Calculations on GdYCu2O4 in R-3m (temperature: 300) with hybrid DFT (HSE06) (remark: without scattering by spins) yield a κph at 300 K along the most thermally conductive direction, from the BTE at the HSE06 level of 32.03 W/(m K), an average isotopically pure lattice thermal conductivity at 300 K (BTE, HSE06) of 22.46 W/(m K), an a-axis lattice thermal conductivity at 300 K (BTE, HSE06) of 17.11 W/(m K), a bb component of the lattice thermal conductivity tensor at 300 K (BTE with HSE06 force constants) of 17.11 W/(m K) and a component of the lattice thermal conductivity tensor along c at 300 K (DFT-HSE06, BTE) of 32.03 W/(m K).
Calculations on Au₂CdS₄Sn in P-42c (temperature: 300) with hybrid DFT (HSE06) yield a κph at 300 K along the most thermally conductive direction, from the BTE at the HSE06 level of 1.62 W/(m K), an average isotopically pure lattice thermal conductivity at 300 K (BTE, HSE06) of 1.43 W/(m K), a four-phonon scattering fraction for heat-carrying phonons at 300 K (BTE, HSE06) of 22.7 %, a mean free path above which phonons carry half of the heat at 300 K (Boltzmann transport, HSE06) of 40.2 nm, an a-axis lattice thermal conductivity at 300 K (BTE, HSE06) of 1.62 W/(m K) and a bb component of the lattice thermal conductivity tensor at 300 K (BTE with HSE06 force constants) of 1.62 W/(m K).
Calculations on Al₃CoO₆ in R3 (temperature: 300) with hybrid DFT (HSE06) yield a κph at 300 K along the most thermally conductive direction, from the BTE at the HSE06 level of 38.11 W/(m K), an average isotopically pure lattice thermal conductivity at 300 K (BTE, HSE06) of 36.14 W/(m K), a four-phonon scattering fraction for heat-carrying phonons at 300 K (BTE, HSE06) of 1.9 %, a mean free path above which phonons carry half of the heat at 300 K (Boltzmann transport, HSE06) of 73.6 nm, an a-axis lattice thermal conductivity at 300 K (BTE, HSE06) of 35.10 W/(m K) and a bb component of the lattice thermal conductivity tensor at 300 K (BTE with HSE06 force constants) of 35.10 W/(m K).
With hybrid DFT (HSE06), we obtain for ordered BeSe₀.₅S₀.₅ in I-42d (temperature: 300) a κph at 300 K along the most thermally conductive direction, from the BTE at the HSE06 level of 65.07 W/(m K), an average isotopically pure lattice thermal conductivity at 300 K (BTE, HSE06) of 74.59 W/(m K), a four-phonon scattering fraction for heat-carrying phonons at 300 K (BTE, HSE06) of 3.5 %, a mean free path above which phonons carry half of the heat at 300 K (Boltzmann transport, HSE06) of 275.6 nm, an a-axis lattice thermal conductivity at 300 K (BTE, HSE06) of 57.12 W/(m K) and a bb component of the lattice thermal conductivity tensor at 300 K (BTE with HSE06 force constants) of 57.12 W/(m K).
With HSE06+D3, we obtain for Ge2SiAs in R-3m (temperature: 300) (remark: without scattering by electrons, k-mesh untested) a κph at 300 K along the most thermally conductive direction, from the BTE at the HSE06 level of 39.59 W/(m K), an average isotopically pure lattice thermal conductivity at 300 K (BTE, HSE06) of 34.42 W/(m K), an a-axis lattice thermal conductivity at 300 K (BTE, HSE06) of 39.59 W/(m K), a bb component of the lattice thermal conductivity tensor at 300 K (BTE with HSE06 force constants) of 39.59 W/(m K) and a component of the lattice thermal conductivity tensor along c at 300 K (DFT-HSE06, BTE) of 10.53 W/(m K).
Calculations on germanium dioxide in C2/m (temperature: 300) with hybrid DFT (HSE06) yield a κph at 300 K along the most thermally conductive direction, from the BTE at the HSE06 level of 47.17 W/(m K), an average isotopically pure lattice thermal conductivity at 300 K (BTE, HSE06) of 31.18 W/(m K), a four-phonon scattering fraction for heat-carrying phonons at 300 K (BTE, HSE06) of 2.8 %, a mean free path above which phonons carry half of the heat at 300 K (Boltzmann transport, HSE06) of 74.3 nm, an a-axis lattice thermal conductivity at 300 K (BTE, HSE06) of 18.77 W/(m K) and a bb component of the lattice thermal conductivity tensor at 300 K (BTE with HSE06 force constants) of 47.17 W/(m K). Experiment gives GeO2 (P42/mnm) a thermal conductivity of 52.9 W/(m K) (film, 1100 nm, along c, 300 K, time-domain thermoreflectance).
Calculations on ordered Ga₁.₅Al₁.₅O₄ in Cm with hybrid DFT (HSE06) yield a κph at 300 K along the most thermally conductive direction, from the BTE at the HSE06 level of 29.96 W/(m K).
With hybrid DFT (HSE06), we obtain for Bi2Ti2O7 in P21 (temperature: 300) a κph at 300 K along the most thermally conductive direction, from the BTE at the HSE06 level of 1.81 W/(m K), an average isotopically pure lattice thermal conductivity at 300 K (BTE, HSE06) of 1.33 W/(m K), a four-phonon scattering fraction for heat-carrying phonons at 300 K (BTE, HSE06) of 17.4 %, a mean free path above which phonons carry half of the heat at 300 K (Boltzmann transport, HSE06) of 7.4 nm, an a-axis lattice thermal conductivity at 300 K (BTE, HSE06) of 1.81 W/(m K) and a bb component of the lattice thermal conductivity tensor at 300 K (BTE with HSE06 force constants) of 1.15 W/(m K).
With hybrid DFT (HSE06), we obtain for CaCo₂NiO₆ in P6₃/m a κph at 300 K along the most thermally conductive direction, from the BTE at the HSE06 level of 56.72 W/(m K).
With hybrid DFT (HSE06), we obtain for NiPtO3 in R3c (temperature: 300) (remark: without scattering by spins) a κph at 300 K along the most thermally conductive direction, from the BTE at the HSE06 level of 50.55 W/(m K), an average isotopically pure lattice thermal conductivity at 300 K (BTE, HSE06) of 46.00 W/(m K), an a-axis lattice thermal conductivity at 300 K (BTE, HSE06) of 42.75 W/(m K), a bb component of the lattice thermal conductivity tensor at 300 K (BTE with HSE06 force constants) of 42.75 W/(m K) and a component of the lattice thermal conductivity tensor along c at 300 K (DFT-HSE06, BTE) of 50.55 W/(m K).
With hybrid DFT (HSE06), we obtain for AlGeO₃ in P-31m (temperature: 300) a κph at 300 K along the most thermally conductive direction, from the BTE at the HSE06 level of 50.54 W/(m K), an average isotopically pure lattice thermal conductivity at 300 K (BTE, HSE06) of 46.64 W/(m K), a four-phonon scattering fraction for heat-carrying phonons at 300 K (BTE, HSE06) of 1.8 %, a mean free path above which phonons carry half of the heat at 300 K (Boltzmann transport, HSE06) of 217.6 nm, an a-axis lattice thermal conductivity at 300 K (BTE, HSE06) of 50.54 W/(m K) and a bb component of the lattice thermal conductivity tensor at 300 K (BTE with HSE06 force constants) of 50.54 W/(m K).
Calculations on molybdenum oxytrifluoride in Imm2 (temperature: 300) with HSE06+D3 (remark: without scattering by spins) yield a κph at 300 K along the most thermally conductive direction, from the BTE at the HSE06 level of 6.55 W/(m K), an average isotopically pure lattice thermal conductivity at 300 K (BTE, HSE06) of 3.26 W/(m K), an a-axis lattice thermal conductivity at 300 K (BTE, HSE06) of 6.55 W/(m K), a bb component of the lattice thermal conductivity tensor at 300 K (BTE with HSE06 force constants) of 1.59 W/(m K) and a component of the lattice thermal conductivity tensor along c at 300 K (DFT-HSE06, BTE) of 1.59 W/(m K).
With hybrid DFT (HSE06), we obtain for AcAsOZn in P4/nmm (temperature: 300) a κph at 300 K along the most thermally conductive direction, from the BTE at the HSE06 level of 7.96 W/(m K), an average isotopically pure lattice thermal conductivity at 300 K (BTE, HSE06) of 6.17 W/(m K), a four-phonon scattering fraction for heat-carrying phonons at 300 K (BTE, HSE06) of 5.9 %, a mean free path above which phonons carry half of the heat at 300 K (Boltzmann transport, HSE06) of 22.5 nm, an a-axis lattice thermal conductivity at 300 K (BTE, HSE06) of 7.96 W/(m K) and a bb component of the lattice thermal conductivity tensor at 300 K (BTE with HSE06 force constants) of 7.96 W/(m K).
With hybrid DFT (HSE06), we obtain for Cs₂HfLi₂O₄ in C2/m (temperature: 300) a κph at 300 K along the most thermally conductive direction, from the BTE at the HSE06 level of 0.86 W/(m K), an average isotopically pure lattice thermal conductivity at 300 K (BTE, HSE06) of 0.77 W/(m K), a four-phonon scattering fraction for heat-carrying phonons at 300 K (BTE, HSE06) of 22.0 %, a mean free path above which phonons carry half of the heat at 300 K (Boltzmann transport, HSE06) of 1.5 nm, an a-axis lattice thermal conductivity at 300 K (BTE, HSE06) of 0.73 W/(m K) and a bb component of the lattice thermal conductivity tensor at 300 K (BTE with HSE06 force constants) of 0.86 W/(m K).
Calculations on alpha-tellurium dioxide with hybrid DFT (HSE06) yield a κph at 300 K along the most thermally conductive direction, from the BTE at the HSE06 level of 3.26 W/(m K).
With hybrid DFT (HSE06), we obtain for C₂MgSi₂ in R-3m (temperature: 300) a κph at 300 K along the most thermally conductive direction, from the BTE at the HSE06 level of 64.28 W/(m K), an average isotopically pure lattice thermal conductivity at 300 K (BTE, HSE06) of 62.89 W/(m K), a four-phonon scattering fraction for heat-carrying phonons at 300 K (BTE, HSE06) of 8.0 %, a mean free path above which phonons carry half of the heat at 300 K (Boltzmann transport, HSE06) of 46.5 nm, an a-axis lattice thermal conductivity at 300 K (BTE, HSE06) of 64.28 W/(m K) and a bb component of the lattice thermal conductivity tensor at 300 K (BTE with HSE06 force constants) of 64.28 W/(m K).
With hybrid DFT (HSE06), we obtain for ilmenite-type calcium stannate a κph at 300 K along the most thermally conductive direction, from the BTE at the HSE06 level of 13.37 W/(m K).
Calculations on AgAl3As2Se2 in P-4m2 with hybrid DFT (HSE06) yield a κph at 300 K along the most thermally conductive direction, from the BTE at the HSE06 level of 4.13 W/(m K) and a fraction of bulk lattice thermal conductivity retained at a grain size of 50 nm at 300 K (HSE06) of 63 %.
With hybrid DFT (HSE06), we obtain for CsTlCu2O2 in Pmmn (temperature: 300) a κph at 300 K along the most thermally conductive direction, from the BTE at the HSE06 level of 0.60 W/(m K), an average isotopically pure lattice thermal conductivity at 300 K (BTE, HSE06) of 0.50 W/(m K), a four-phonon scattering fraction for heat-carrying phonons at 300 K (BTE, HSE06) of 22.2 %, a mean free path above which phonons carry half of the heat at 300 K (Boltzmann transport, HSE06) of 6.4 nm, an a-axis lattice thermal conductivity at 300 K (BTE, HSE06) of 0.60 W/(m K) and a bb component of the lattice thermal conductivity tensor at 300 K (BTE with HSE06 force constants) of 0.59 W/(m K).
With hybrid DFT (HSE06), we obtain for CuGaHg₂Se₄ in I-42m (temperature: 300) a κph at 300 K along the most thermally conductive direction, from the BTE at the HSE06 level of 1.54 W/(m K), an average isotopically pure lattice thermal conductivity at 300 K (BTE, HSE06) of 1.38 W/(m K), a four-phonon scattering fraction for heat-carrying phonons at 300 K (BTE, HSE06) of 31.0 %, a mean free path above which phonons carry half of the heat at 300 K (Boltzmann transport, HSE06) of 37.8 nm, an a-axis lattice thermal conductivity at 300 K (BTE, HSE06) of 1.54 W/(m K) and a bb component of the lattice thermal conductivity tensor at 300 K (BTE with HSE06 force constants) of 1.54 W/(m K).
With hybrid DFT (HSE06), we obtain for Lu₂MoO₆ in C2/c (temperature: 300) a κph at 300 K along the most thermally conductive direction, from the BTE at the HSE06 level of 2.86 W/(m K), an average isotopically pure lattice thermal conductivity at 300 K (BTE, HSE06) of 2.40 W/(m K), a four-phonon scattering fraction for heat-carrying phonons at 300 K (BTE, HSE06) of 7.0 %, a mean free path above which phonons carry half of the heat at 300 K (Boltzmann transport, HSE06) of 22.0 nm, an a-axis lattice thermal conductivity at 300 K (BTE, HSE06) of 2.26 W/(m K) and a bb component of the lattice thermal conductivity tensor at 300 K (BTE with HSE06 force constants) of 2.10 W/(m K).
Calculations on aluminum titanate in Pnma (temperature: 300) with hybrid DFT (HSE06) yield a κph at 300 K along the most thermally conductive direction, from the BTE at the HSE06 level of 19.26 W/(m K), an average isotopically pure lattice thermal conductivity at 300 K (BTE, HSE06) of 12.18 W/(m K), a four-phonon scattering fraction for heat-carrying phonons at 300 K (BTE, HSE06) of 5.0 %, a mean free path above which phonons carry half of the heat at 300 K (Boltzmann transport, HSE06) of 37.6 nm, an a-axis lattice thermal conductivity at 300 K (BTE, HSE06) of 9.54 W/(m K) and a bb component of the lattice thermal conductivity tensor at 300 K (BTE with HSE06 force constants) of 19.26 W/(m K). As measured, Al2TiO5 (Cmcm) has a thermal conductivity of 2 W/(m K).
With hybrid DFT (HSE06), we obtain for O'3-sodium nickel oxide in C2/m (temperature: 300) (remark: without scattering by spins) a κph at 300 K along the most thermally conductive direction, from the BTE at the HSE06 level of 32.80 W/(m K), an average isotopically pure lattice thermal conductivity at 300 K (BTE, HSE06) of 17.80 W/(m K), an a-axis lattice thermal conductivity at 300 K (BTE, HSE06) of 11.87 W/(m K), a bb component of the lattice thermal conductivity tensor at 300 K (BTE with HSE06 force constants) of 32.80 W/(m K) and a component of the lattice thermal conductivity tensor along c at 300 K (DFT-HSE06, BTE) of 7.84 W/(m K).
With hybrid DFT (HSE06), we obtain for ordered Mg₀.₅Hg₀.₅Se in I-42d (temperature: 300) a κph at 300 K along the most thermally conductive direction, from the BTE at the HSE06 level of 1.32 W/(m K), an average isotopically pure lattice thermal conductivity at 300 K (BTE, HSE06) of 1.28 W/(m K), a four-phonon scattering fraction for heat-carrying phonons at 300 K (BTE, HSE06) of 27.7 %, a mean free path above which phonons carry half of the heat at 300 K (Boltzmann transport, HSE06) of 83.5 nm, an a-axis lattice thermal conductivity at 300 K (BTE, HSE06) of 1.23 W/(m K) and a bb component of the lattice thermal conductivity tensor at 300 K (BTE with HSE06 force constants) of 1.23 W/(m K).